Calculated properties

* ScGaGeO (R-3m): GGA-PBEsol average volume per atom 16.2 A^3/atom
* intermetallic FeCo3 (Pmm2): CHGNet 0.3.0 (machine-learned potential) average volume per atom 10.9 A^3/atom
* ScGaN2 (P-4m2), +1.5% uniaxial strain along [100]: GGA-PBEsol average volume per atom 12.9 A^3/atom
* ordered FeGa1.5Al1.5 (P2/m), +1% biaxial strain in the (001) plane: PET-OMat-S (machine-learned potential) average volume per atom 16.1 A^3/atom
* spinel Si3N4: GGA-PBE average volume per atom 8.5 A^3/atom; vs measured: Si3N4 (P63/m): volume 10.42 Å³/atom (diffraction)
* vanadium tantalum niobium carbide (VTaNbC3) (Cm): PET-OMat-S (machine-learned potential) average volume per atom 10.6 A^3/atom
* cobalt chromium silicide (Co2CrSi) (Fm-3m): GGA-PBE average volume per atom 11.2 A^3/atom
* ordered W0.5Mo0.5Te2 (P-3m1): rev-vdW-DF2 average volume per atom 25.4 A^3/atom
* titanium chromium nitride (Ti4CrN5) (I4/m): SevenNet-l3i5 (machine-learned potential) average volume per atom 9.5 A^3/atom
* Rb2Ge2H5Br (P4/mmm): PET-MAD-S 1.6 (machine-learned potential) average volume per atom 18.4 A^3/atom
* TiHfSrBaO6 (Pmm2): GGA-PBEsol average volume per atom 13.2 A^3/atom
* CuIn3 (P63/mmc): GGA-PBE average volume per atom 24.1 A^3/atom
* ordered Sn0.4375Ge0.125Si0.4375 (P3m1): r²SCAN average volume per atom 26.5 A^3/atom
* calcium copper oxide (CaCu2O2) (I41/amd): PET-OMAD-S (machine-learned potential) average volume per atom 12.8 A^3/atom
* niobium arsenide (NbAs) (P-6m2): GGA-PBE average volume per atom 17.8 A^3/atom; vs measured: NbAs (I41md): volume 17.39 Å³/atom (diffraction)
* LaLiSb2O7 (I-4m2): PET-OMAD-S (machine-learned potential) average volume per atom 13.8 A^3/atom
* BaCuHfO4 (I4mm): GGA-PBEsol average volume per atom 13.1 A^3/atom
* SnGe2O6 (C2/c): PET-MAD-S 1.6 (machine-learned potential) average volume per atom 13.2 A^3/atom
* 4H-Ge, +2% biaxial strain in the (0001) plane: GFN1-xTB (tight binding) average volume per atom 25.0 A^3/atom; vs measured: unstrained Ge (Fd-3m): volume 22.63 Å³/atom (diffraction)
* Ta2V3Si (P63/mmc): SevenNet-0 (machine-learned potential) average volume per atom 14.8 A^3/atom
* aluminum scandium indium nitride (AlScInN3) (Imm2): PET-MAD-S 1.6+D3(BJ) (machine-learned potential) average volume per atom 10.6 A^3/atom
* Pd2Pt2GeSi (Cm), +2.4% uniaxial strain along [010]: PET-MAD-S 1.6 (machine-learned potential) average volume per atom 15.9 A^3/atom
* ZnGeN2 (P21/c): vdW-DF-cx average volume per atom 12.2 A^3/atom; vs measured: ZnGeN2 (Pna21): volume 11.40 Å³/atom (diffraction)
* InTlSSe (P4/mmm): PET-OMAD-S (machine-learned potential) average volume per atom 24.0 A^3/atom
* NaNiNbO4 (P4322): PBE+U average volume per atom 12.6 A^3/atom
* ordered AlP0.5Sb0.5 (P-4m2): SCAN average volume per atom 24.5 A^3/atom
* BiSb3Se3Te3 (R3m): MACE-MPA-0+D3(BJ) (machine-learned potential) average volume per atom 29.4 A^3/atom
* scandium vanadium telluride (Sc6VTe2) (P-62m): GGA-PBEsol average volume per atom 21.9 A^3/atom
* ordered Cd0.5Hg0.5Te (P3m1): GGA-PBE average volume per atom 36.3 A^3/atom
* intermetallic TiCoIrAl (Pmmm), +2% biaxial strain in the (010) plane: GGA-PBE average volume per atom 13.9 A^3/atom
* Nb3MoO6 (R3): PET-OMat-S (machine-learned potential) average volume per atom 11.9 A^3/atom
* gallium aluminum antimonide (Ga6AlSb7) (Imm2), at 6 GPa: r²SCAN average volume per atom 26.5 A^3/atom